CrReO6 (P4/mmm) (P = 10 GPa) was studied in DFT-PBE, where its mean atomic volume equals 12.2 Å³/atom.

Within PET-OMAD-S (machine-learned potential), Sc3InYN5 (I4mm) is found to have a formation energy per atom of -1.54 eV atom⁻¹.

MgLa2P2Te (P-6m2) was studied in PET-OMat-S (machine-learned potential), where its lowest Γ-point phonon frequency excluding acoustic modes (imaginary reported as negative) equals 33.02 1/cm.

TaNb5P6 (Imm2) (-2.4% biaxial strain in the (010) plane) was studied in DFT-PBE, where its first-shell Ta bond distance (max.) equals 2.532 Å and its lattice strain perpendicular to the (010) planes equals 2.094 %.

Within PET-OMAD-S (machine-learned potential), Ge3Si3N8 (C2) (uniaxially strained by -1% along [001]) is found to have a strain energy of 0.637 meV/atom and a σ_uniaxial (tensile > 0) of -1.972 GPa.

Within DFT-PBEsol, Cu3PSb (P-6m2) (lattice fixed to that of Cu3PAs) is found to have a theoretical band-gap energy of 0.00 eV.

TiNbSi4 (Pmma) (-4.5% biaxial strain in the (001) plane, other dimensions held) was studied in LAK, where its density of electronic states g(E) within roughly 0.4 eV on either side of the Fermi level equals 0.291 states/eV per atom.

Within DFT (LDA), ReRu9 (P-6m2) (-1% biaxial strain in the (0001) plane) is found to have a mean atomic volume of 12.9 Å³/atom.

CdBeSSe (P3m1) was studied in vdW-DF-cx (remark: doubtful), where its shear modulus (VRH average) equals 16.01 GPa, its Young's modulus (Voigt–Reuss–Hill average) equals 38.37 GPa, its elastic constant C11 equals 63.10 GPa, its elastic constant C12 equals 35.58 GPa, its elastic constant C13 equals 6.09 GPa and its elastic constant C33 equals 18.51 GPa.

In experiments on unstrained BaMnO3 (β, hexagonal, P63/mmc), a = 5.669, c = 9.375 Å (X-ray diffraction) and the density is 6.07 g/cm³ (pycnometry). 4H-BaMnO3 (biaxially strained by -3% in the (11-20) plane) was studied in DFT-PBEsol (remark: not the ground state), where its lattice parameter a equals 5.520 Å, its lattice parameter c equals 8.908 Å, its ρ equals 6.623 g cm⁻³, its average nearest-neighbour interatomic distance equals 2.059 Å, its shortest Mn nearest-neighbour distance equals 1.871 Å and its first-shell Mn bond distance (max.) equals 1.910 Å.

zincblende InAs (+1.5% [111] uniaxial strain, lateral dimensions fixed) was studied in DFT-PBE, where its lowest Γ-point phonon frequency excluding acoustic modes (imaginary reported as negative) equals 195.9 1/cm.

Within LAK, CaY2CrO6 (R-3) (at 4 GPa) is found to have a mean atomic volume of 12.6 Å³/atom.

Within DFT (r2SCAN), a two-dimensional crystal of SnS is found to have a theoretical band-gap energy of 1.80 eV.

Within DFT (LDA), GaAlP2 (P3m1) (lattice fixed to that of GaAlAs2) is found to have a lowest Γ-point phonon frequency excluding acoustic modes (imaginary reported as negative) of 101.2 1/cm.

Within DFT-PBEsol, TiTaC2 (R-3m) (-1% uniaxial strain along [0001]) is found to have a lattice parameter a of 3.105 Å, a lattice parameter c of 14.96 Å, a ρ of 10.08 g cm⁻³, an average nearest-neighbour interatomic distance of 2.177 Å, a shortest Ta nearest-neighbour distance of 2.197 Å and a first-shell Ta bond distance (max.) of 2.197 Å.

VNb2TaO8 (P2/m) (-1.5% biaxial strain in the (100) plane) was studied in DFT-PBE, where its lattice parameter c equals 9.545 Å, its ρ equals 6.536 g cm⁻³ and its average nearest-neighbour interatomic distance equals 1.972 Å.

When PtTe2 (P-3m1) is measured, the volume is 24.43 Å³/atom (diffraction). Within r2SCAN+rVV10, PtTe2 (P-3m1) is found to have a mean atomic volume of 24.9 Å³/atom.

Within WC, a sheet of TiSn2S4Se2 (remark: doubtful) is found to have an ionization potential of 6.03 eV.

Bi2Sb2S3Te3 (R3m) (+2% biaxial strain in the (001) plane) was studied in PBE+D3(BJ), where its lattice parameter a equals 4.218 Å, its lattice parameter c equals 55.81 Å, its ρ equals 6.606 g cm⁻³, its average nearest-neighbour interatomic distance equals 2.930 Å, its shortest Bi nearest-neighbour distance equals 2.785 Å and its first-shell Bi bond distance (max.) equals 3.043 Å.

A two-dimensional crystal of MnPTe3 was studied in optB86b-vdW, where its density of electronic states g(E) within roughly 0.2 eV on either side of the Fermi level equals 0.743 states/eV per atom, its degree of spin polarisation around EF equals -46.72 % and its highest spin magnetic moment among all atomic sites equals 1.797 μ_B.

TiSi (Cmmm) (biaxially strained by +1% in the (001) plane) was studied in SCAN, where its mean atomic volume equals 14.7 Å³/atom.

In experiments on unstrained MgSiO3 (Pbca), the volume is 10.40 Å³/atom (diffraction). LiNbO3-type MgSiO3 (biaxially strained by -1.2% in the (0001) plane) was studied in MACE-MPA-0 (machine-learned potential), where its mean atomic volume equals 8.5 Å³/atom.

Zr2Rh4AlAs (R-3m) was studied in DFT-PBEsol, where its mean atomic volume equals 15.6 Å³/atom.

Within SevenNet-l3i5+D3(BJ) (machine-learned potential), HfSnS2Se2 (P3m1) (remark: without LO-TO splitting) is found to have a highest-frequency Γ mode without LO–TO splitting of 314 1/cm.

As measured, unstrained ZrO2 (phase not stated) has an electronic permittivity of 4.8 (refractive index squared) and a refractive index of 2.13. Within DFT-PBE, ZrO2 (Pca21) (uniaxially strained by -0.8% along [001]) is found to have a lowest Γ-point phonon frequency excluding acoustic modes (imaginary reported as negative) of 118.8 1/cm, an average electronic part of the relative permittivity of 5.458 and a static refractive index n(0) averaged over directions of 2.336.

In the lab, unstrained AlPO4 (I-4) shows a volume of 12.94 Å³/atom (diffraction). Within DFT-PBEsol, AlPO4 (I-4) (biaxially strained by -0.75% in the (001) plane) is found to have a mean atomic volume of 15.5 Å³/atom.

Within SevenNet-l3i5 (machine-learned potential), NaAu7O4 (C2/m) (remark: without LO-TO splitting) is found to have a highest-frequency Γ mode without LO–TO splitting of 554 1/cm.

Within DFT-PBEsol, SnGe3SSe3 (Pmm2) is found to have a lattice parameter a of 3.933 Å, a b lattice parameter of 5.644 Å, a lattice parameter c of 8.085 Å, a ρ of 5.604 g cm⁻³, an average nearest-neighbour interatomic distance of 2.669 Å and a shortest Se nearest-neighbour distance of 2.633 Å.

Experimentally, CdO (Fm-3m) has a bulk modulus of 148 GPa (halite, static compression). rocksalt CdO was studied in DFT-PBEsol, where its bulk modulus B0 equals 146 GPa.

Within DFT-PBE, MoCo (R-3m) (lattice fixed to that of MoRu) is found to have a magnetic moment per atom of 0.58 μB/atom.

Within rev-vdW-DF2, alpha-PbO (P4/nmm) (under biaxial strain of -1.5% in the (001) plane, other dimensions fixed) is found to have a lowest Γ-point phonon frequency excluding acoustic modes (imaginary reported as negative) of 83.91 1/cm.

Within PET-MAD-S 1.6 (machine-learned potential), CoWP (Pnma) (applied [010]–[001] shear of +3.6%) is found to have a strain energy of 4.617 meV/atom and a shearing stress of 3.449 GPa.